## Pd3Sb in I4/mmm
r2SCAN results
ρ_calc: 11.17 g/cm3
DOS(EF): 0.26 per eV per atom

## yttrium monohydride in P-3m1
PBEsol results
intrinsic (phonon-limited) resistivity along the easy transport direction at 300 K: 19.77 uOhm cm
maximum-to-minimum directional resistivity ratio: 3.85
phonon-limited electrical resistivity at 77 K from the Ziman formula: 4.72 uOhm cm
temperature coefficient of resistivity (TCR) due to electron-phonon scattering at 300 K: 0.38 % per K
Drude scattering time τ at 300 K: 19.5 fs
plasma frequency (PBEsol): 3.09 eV

## ScMgP8 in P-1
PBEsol results
formation energy from the elements: -0.42 eV/atom

## KZnP in P63/mmc
r2SCAN results
large-polaron mass m_pol (holes): 0.583 m_0
Fröhlich hole–LO-phonon coupling constant α: 0.84
large hole polaron binding energy: 25.3 meV
mean longitudinal optical phonon energy ħω_LO: 31 meV
high-frequency dielectric constant ε∞ used in the polaron model: 6.86
zero-frequency permittivity ε(0) used in polaron modelling: 10.3

## indium telluride chloride in Pnnm
r2SCAN+rVV10 results
static dielectric constant ε0: 10.4

## Pb2GeBr6 in P31m
r2SCAN+rVV10 results
formation energy from the elements: -0.86 eV/atom

## lithium indium oxide in I41/amd
a calculation of effective masses (r2SCAN on HSE06's structure, without spin-orbit coupling) results
hole effective mass in the lightest direction: 0.89 m_0
mh* along the heaviest direction: 44.12 m_0
vertical energy spacing from the valence band edge to the next band below: 0.20 eV
minimum energy separation to the next conduction band for states near the CBM: 3.45 eV
minimum splitting between the top two valence bands near the VBM: 0.00 eV

## CuSiAsS in Pca21
r2SCAN results
ρ_calc: 4.34 g/cm3
formation energy with respect to competing phases: 17 meV/atom
cohesive energy: 3.94 eV/atom

## Ba4AlGe3 in Pmm2
phonons alone in PBEsol, at 300 K results
electron mean free path at 300 K: 3.3 nm

## BaYAgTe3 in Cmcm
HSE06 results
computed energy band gap: 1.36 eV

## Na2ZnBr4 in Pnma
r2SCAN+rVV10 results
V/N: 28.7 Å^3/atom
observed: volume = 29.81 Å³/atom (diffraction)

## NbS2ICl in P-1
r2SCAN+rVV10 results
V/N: 25.2 Å^3/atom

## stibioclaudetite (SbAsO3) in P21/c
r2SCAN+D4 results
remark: without LO-TO splitting
highest-frequency Γ mode without LO–TO splitting: 810 1/cm

## Zn2(TeO3)Cl2 in Pccn
r2SCAN+D4 results
static dielectric constant ε0: 7.8

## YPd3Si2 in Imma
r2SCAN results
ρ_calc: 7.76 g/cm3
formation energy with respect to competing phases: 96 meV/atom
cohesive energy: 5.12 eV/atom
DOS(EF): 0.49 per eV per atom

## LiSc2H3O2 in R3m
r2SCAN results
remark: without LO-TO splitting
highest-frequency Γ mode without LO–TO splitting: 1418 1/cm